First-principles data

Compound  Space group  Case  Method  Remark  Result  observed
CaCoIn4  No. 51  -  r2SCAN  the magnetic order is undecided  maximum local moment m_max 0.71 μ_B; saturation magnetisation μ_0M_s 0.00 T; spin polarization ratio at the Fermi energy (absolute value) 0.00 %; energy advantage of parallel spin alignment over the best alternative arrangement -5 meV per magnetic atom  -
Sc3Rh4In  Im-3m  -  r2SCAN  -  magnetization M 0.00 Bohr magnetons per atom  -
SrSn2As2  No. 166  -  r2SCAN  -  volume per atom 28.0 Å³/atom  volume 27.27 Å³/atom (diffraction)
delafossite CuScO2  No. 166  -  r2SCAN  -  percentage of the positive CTE contribution offset by negative-Grüneisen modes at 300 K (r2SCAN) 37 %; αV/3 at 300 K (r2SCAN, full QHA) 3.7 10⁻⁶/K  -
Mo3As2Te2  No. 160  -  anisotropic Eliashberg theory in r²SCAN  -  r2SCAN superconducting critical temperature from the anisotropic Eliashberg equations 0.4 K  -
LiFe2Rh2IrO8  P43212  -  r²SCAN+U  -  maximum local moment m_max 3.69 μ_B; saturation magnetisation μ_0M_s 0.00 T; energy advantage of parallel spin alignment over the best alternative arrangement -27 meV per magnetic atom  -
MoB2S4  No. 187  -  Boltzmann equation in r²SCAN+rVV10  -  Wigner coherence term as a fraction of the total lattice thermal conductivity at 300 K (r2SCAN, Boltzmann transport) 0.00 %; mean phonon Γ/ω (r2SCAN+vdW, 300 K) 0.2 %; orientation-averaged phonon thermal conductivity at 300 K from r²SCAN Boltzmann transport calculations 90.87 W m⁻¹ K⁻¹  -
Ca5Sm2Rh  No. 12  (201) surface  PBEsol  -  work function 2.80 eV  -
LaDyNi3P3O  No. 129  -  r2SCAN  4f moments left out  magnetization M 0.00 Bohr magnetons per atom  -
Na4Li8Sn3P  No. 221  -  r2SCAN  -  lowest plasma energy Ep over electric-field directions 3.53 eV; ωp,mid/ωp,max (principal values) 1; solar absorptivity of a planar surface 52 %; T_vis (daylight, 10 nm thick film) 90 %; plasmonic quality factor −ε1/ε2 at 633 nm 0.00; reflectivity at 633 nm 15 %  -
Sc3B4S  No. 187  (0001) surface  r2SCAN  -  surface energy per unit area 1.64 J m-2  -
LaZrTaO6  No. 149  -  PBE0  -  low-frequency dielectric constant 24.9  -
ScMgAu2  No. 123  -  r2SCAN  -  300 K resistivity of 8-nm-wide square nanowires calculated with the r²SCAN functional 16.9 uOhm cm  -
roquesite (CuInS2)  -  temperature: 300  Boltzmann equation in PET-MAD, on a structure that the potential relaxed and DFT didn't  -  ratio of coherences' conductivity κC to total lattice thermal conductivity at 300 K (Boltzmann equation, machine-learned force field) 2.18 %; τ_4ph⁻¹/τ_tot⁻¹ for heat-carrying phonons at T = 300 K (machine-learned potential, Boltzmann equation) 26.5 %; Λ50 at 300 K (phonon BTE, MLIP) 169.4 nm; aa component of the lattice thermal conductivity tensor at 300 K (phonon Boltzmann equation, ML interatomic potential) 6.56 W m⁻¹ K⁻¹; κ_lat along the b axis at 300 K from the phonon Boltzmann equation with a machine-learned potential 6.56 W m⁻¹ K⁻¹; κL,c(300 K) from MLIP + phonon BTE 6.83 W m⁻¹ K⁻¹  thermal conductivity 0.037 W/(cm K) (chalcopyrite)
Na4Tl4Al6Si6O24BrF  No. 146  -  r2SCAN  -  B0 56 GPa  -
Tl2GeS4  No. 14  -  r²SCAN+rVV10  -  B0 22 GPa  -
BeCl2  P-4m2  temperature: 300  r²SCAN+rVV10  -  lattice thermal conductivity along the c axis at 300 K (BTE, r2SCAN) 1.34 W m⁻¹ K⁻¹  -
Mo2B  No. 87  (121) surface  r2SCAN  -  work function 4.51 eV  -
Ti2NS2  No. 164  -  r²SCAN, from the Fermi surface  -  directionally averaged Drude plasma energy 3.95 eV  -
TiRhPt6BeSi  No. 107  -  r2SCAN  -  volume per atom 14.6 Å³/atom  -
ordered Cs1.5K0.5HfO3  No. 40  -  r2SCAN  -  ε∞ (r2SCAN) 3.19  -
Mn3NbO8  No. 1  gap: HSE06, wavelength: 163, thickness: 500  r²SCAN with independent particles and HSE06's gap, at long wavelengths  -  static refractive index in the independent-particle approximation 2.58; Δn(ω→0) in the IPA 0.174  -
Hg2Nb2O7 pyrochlore  -  -  r²SCAN with the gap of HSE06, with independent particles  -  k_film(248 nm) 1.18; 248 nm refractive index (RI) of the film 3.55  -
CaPtSi  No. 198  (111) surface  r2SCAN  -  surface energy per unit area 1.33 J m-2  -